First-principles data

Q: What does GGA-PBEsol give for marcasite-type RuSb2?
A: The theoretical VBM–CBM gap is 0.00 eV.
In experiments on it, the band gap is 0.3 eV (powder, 300 K, thermal activation of conductivity).

Q: What does optB88-vdW give for Rh1 Sn1 [#194]?
A: The N(E) within ~0.2 eV of EF is 0.388 states/eV per atom.

Q: What does PET-MAD-S 1.6 (machine-learned potential) give for YAu3Ge [P4mm]?
A: The cell volume per atom is 20.2 Å^3/atom.

Q: What does PBE0 give for Pb2Zn3S2Se3 [R3m] (on the lattice of Hg2Zn3S2Se3)?
A: The theoretical VBM–CBM gap is 1.84 eV.

Q: What does PET-OMAD-S (machine-learned potential) give for Ge1 Ir1 Sr2 [#38]?
A: The K0 is 47 GPa.

Q: What does HSEsol+SOC give for ZnGeAsSb [Cc]?
A: The theoretical minimum direct band gap is 0.474 eV.

Task: estimate the GGA-PBEsol result for As1 Ga3 In3 P5 [#156] (remark: without LO-TO splitting).
Answer: highest Γ-point phonon frequency 367 cm⁻¹

Q: What does HSE12s+SOC give for Pd2 Ti3 W1 [#65] (under 3 GPa)?
A: The cell volume per atom is 15.3 Å^3/atom.

Q: What does HSE give for KTaF6 [Fm-3m]?
A: The minimum optical phonon frequency ω_min at the Γ point (imaginary modes negative) is 21.32 cm⁻¹.

Task: estimate the r²SCAN result for BN [F-43m] (+1% biaxial strain in the (111) plane, other dimensions held).
Answer: strain energy 3.608 meV per atom and direction-averaged in-plane stress σip (positive for tension) 10.40 GPa

Q: What does MACE-MPA-0 (machine-learned potential) give for In1 Ni4 Sb1 [#12]?
A: The Voigt–Reuss–Hill shear modulus is 25.31 GPa, the aggregate Young's modulus Y (VRH) is 71.32 GPa, the Poisson's ratio (Voigt–Reuss–Hill average) is 0.409, the polycrystalline longitudinal sound velocity is 4.201 km/s, the transverse sound velocity vt of the polycrystalline aggregate is 1.650 km/s and the Debye temperature from elastic constants is 230.8 K.

Task: estimate the optB88-vdW result for Au1 Hf4 N2 S1 [#187].
Answer: N(E) within ~0.2 eV of EF 0.409 states/eV per atom

Task: estimate the SOGGA result for In1 Se2 V1 [#187].
Answer: cell volume per atom 20.4 Å^3/atom

Task: estimate the SevenNet-l3i5 (machine-learned potential) result for Ba1 Ge2 La1 Zn2 [#164].
Answer: minimum optical phonon frequency ω_min at the Γ point (imaginary modes negative) 55.25 cm⁻¹

Q: What does r²SCAN give for O4 Sn3 Zn1 [#25]?
A: The hole effective mass mh* harmonically averaged over directions is 0.531 m_e.

Task: estimate the r2SCAN+D3(BJ)-ATM+SOC result for S3 Se3 Sn2 V1 [#146] ((0001) biaxial strain, ε = +1.2%).
Answer: N(E) within ~0.2 eV of EF 0.283 states/eV per atom, strain energy 2.887 meV per atom and direction-averaged in-plane stress σip (positive for tension) 1.651 GPa